We ran HSE06+D3(BJ) on C10H8Br2Fe (#4) (at 2 GPa) and found that its volume is 10.1 Å³/atom. As measured, C10H8Br2Fe (P21) at ambient pressure has a volume of 11.53 Å³/atom (100 K, diffraction).